PET-MAD-S 1.6+D3(BJ) (machine-learned potential) run on Hf2GeSi3N8 (Pm, #6) finished: volume = 12.3 Å³ per atom
revPBE run on FeCo3Si4 (R3, #146) finished: magnetic moment = 0.12 μB per atom
WC run on Fe2Se3O9 (P63/m), neutral Fe vacancy, 28-atom cell (remark: not the ground state) finished: calculated widest gap near the Fermi level = 0.519 eV, calculated gap between filled and empty levels = 0.000 eV
HSE06@PBE run on zinc-blende InP (F-43m), (110) surface, 4.2 Å film finished: electron affinity = 3.39 eV; vs expt.: electron affinity = 4.38 eV (single crystal, (110) face, photoelectric threshold minus gap)
r²SCAN run on (11-20)-oriented CdHgSSe surface (P3m1, #156), film 8.5 angstroms in thickness finished: electron affinity = 4.49 eV
PBE run on FeCo2Pt (Pmmm, #47) finished: magnetic moment = 1.61 μB per atom
LDA run on SnSb2Te4 (R-3m, #166) finished: volume = 31.2 Å³ per atom; vs expt.: volume = 31.94 Å³/atom (diffraction)
PET-OMat-S (machine-learned potential) run on Mg3AlCd3 (Cm, #8) finished: bulk modulus = 41 GPa